DFT results

PBEsol run on C2SiTi in P63mc finished: mean atomic volume = 11.6 Å³ per atom
PBE run on AlInO4Zn (11-20) surface in R3m, 8.2 Å thick layer finished: ionization potential = 6.05 eV
vdW-DF-cx run on 2H-WSSe in P63mc, sheet, 2 layers finished: theoretical direct band gap = 1.233 eV [measured: WSSe (alloy, P63/mmc): optical gap = 1.77 eV (1 layer, micro-photoluminescence peak)]
PBE run on Al3As2Sb in P3m1, beryllium-on-aluminum substitution (next to 4 As), doped with 8.33% beryllium finished: length of lattice vector a = 4.108 Å, cell parameter along the c axis = 10.26 Å, average nearest-neighbor distance at the 4-coordinate dopant site = 2.340 Å, relative change in volume per atom = -2.710 %
r2SCAN run on C2MoTi (11-20) surface in R-3m, 4.5 Å thick layer finished: mean nearest-neighbor separation = 2.094 Å, separation of the film's two opposite outermost atomic planes = 3.111 Å, closest atom–atom distance = 2.042 Å
PBEsol run on Si3Ge2Sn in P3m1, neutral H interstitial, under +1% of biaxial strain in the (0001) plane (on the ordered crystal's own axes), 24-atom cell, from the pure elements finished: E_f = 1.02 eV
TPSS run on HfN4Zr3 in P-1, neutral missing nitrogen atom (next to 1 Hf and 5 Zr), vs. pure elements, 32 atoms/cell (remark: doubtful: it includes the strain energy of another functional's geometry) finished: E_f = 3.35 eV
PET-OMat-S (machine-learned potential) run on Au2Cu3 in C2/m, (001) surface, 11.1 Å film finished: specific surface energy = 1.15 J/m2 [measured: Cu0.6Au0.4 (alloy): mean surface energy = 0.93 J/m² (1123 K)]
r2SCAN run on Ni3Sn4 in C2/m finished: mean atomic volume = 17.8 Å³ per atom [measured: volume = 17.86 Å³/atom (diffraction)]
PET-MAD-S 1.6 (machine-learned potential) run on AlGa3P4 in P-43m finished: longitudinal sound velocity v_l (polycrystalline) = 6.253 km/s, polycrystalline shear wave velocity = 3.643 km/s, Debye temperature Θ_D from the average sound velocity = 440.9 K
PBE run on CaF2-type Ga2Pt, neutral platinum interstitial, 24-atom supercell finished: density of states N(E) averaged over approximately E_F ± 0.4 eV = 0.405 states/eV per atom
PBE+D3(BJ) run on lanthanum tritelluride in Cmcm finished: mean atomic volume = 31.1 Å³ per atom
vdW-DF-cx run on SnWS2TeSe in P3m1, neutral Te-on-Sn antisite, 24-atom cell, from the pure elements (remark: doubtful: it includes the strain energy of another functional's geometry) finished: E_f = 1.01 eV
PBEsol run on CGe4PbSi4 in Imm2, antimony-on-germanium substitution (site 1 of 4), doped with 25% antimony (remark: doubtful) finished: density of states N(E) averaged over approximately E_F ± 0.4 eV = 0.213 states/eV per atom
LDA run on As2Ga3P in I-4m2, neutral missing gallium atom (next to 2 As and 2 P), vs. pure elements, 30 atoms/cell (remark: doubtful: it includes the strain energy of another functional's geometry) finished: E_f = 3.89 eV
PW91 run on potassium thioantimonate (001) surface in I-43m, 11.5 Å thick layer (remark: doubtful: it includes the strain energy of another functional's geometry) finished: specific surface energy = 0.27 J/m2
PBE+D3(BJ) run on HfS2Se2Sn in P2/m, ultrathin sheet, 3-layer (remark: doubtful) finished: density of states N(E) averaged over approximately E_F ± 0.2 eV = 0.142 states/eV per atom
r2SCAN run on CoFe5Ni2 (010) surface in Cmm2, 9.6 Å thick layer (remark: doubtful: it includes the strain energy of another functional's geometry) finished: specific surface energy = 2.38 J/m2
PBE+D3 run on kawazulite (Bi2SeTe2), ultrathin sheet, 3-layer finished: electron affinity χ = 4.72 eV
PBE+D3(BJ) run on Br2NbP2Sc in Pm, ultrathin sheet, 2-layer finished: theoretical direct band gap = 1.008 eV
HSE06@PBE run on monoclinic gallium(III) oxide (100) surface, 12.1 Å thick layer finished: theoretical direct band gap = 3.654 eV [measured: bulk Ga2O3 (β, monoclinic, C2/m): smallest direct gap = 4.76 eV]
LDA run on N3VW2 in R32, neutral tungsten-on-vanadium antisite, 24-atom supercell finished: avg. 1NN radial relaxation around the defect (+ outward, − inward) = 0.026 Å, largest displacement of a host atom = 0.028 Å
PBEsol run on inverse spinel ferroferric oxide (remark: doubtful) finished: density of states N(E) averaged over approximately E_F ± 0.4 eV = 0.496 states/eV per atom
GLLB-SC run on AlAsInP (11-20) surface in R3m, 8.1 Å thick layer finished: theoretical electronic band gap = 2.42 eV
SevenNet-l3i5 (machine-learned potential) run on FeRuScTa in P4mm finished: formation energy = -0.39 eV atom⁻¹
PBEsol run on 3C-silicon carbide (110) surface in F-43m, 10.8 Å thick hydrogen-passivated film finished: electron affinity χ = 3.39 eV
PBE run on Li2O6TeZr in R3, neutral missing oxygen atom (3-fold site), 40-atom supercell finished: avg. 1NN radial relaxation around the defect (+ outward, − inward) = 0.115 Å, largest displacement of a host atom = 0.959 Å
MS2 run on As2Cu2Sr in I4/mmm, neutral nitrogen at an interstitial site, 25-atom supercell finished: density of states N(E) averaged over approximately E_F ± 0.4 eV = 0.331 states/eV per atom
LDA run on 8H-zinc sulphide finished: theoretical largest spacing between adjacent energy levels near the Fermi level = 1.878 eV, theoretical HOMO-LUMO energy gap ΔE_HL = 1.878 eV [measured: band gap = 3.83 eV (8H)]
LDA run on AsIn6Sb5 in P3m1, neutral missing indium atom (site 1 of 6), vs. pure elements, 36 atoms/cell (remark: doubtful: it includes the strain energy of another functional's geometry) finished: E_f = 2.58 eV
PBEsol run on B2 nickel monoaluminide in Pm-3m finished: length of lattice vector a = 2.862 Å, mass density = 6.069 g/cm³, mean nearest-neighbor separation = 2.478 Å, closest atom–atom distance = 2.478 Å [measured: a = 2.88 Å, density = 5.86 g/cm³]
PBE run on BrClNa6O2 in Fm-3m (remark: doubtful: it includes the strain energy of another functional's geometry) finished: mixing energy relative to Na3OCl and Na3OBr in the Pm-3m structure = 0.949 meV per atom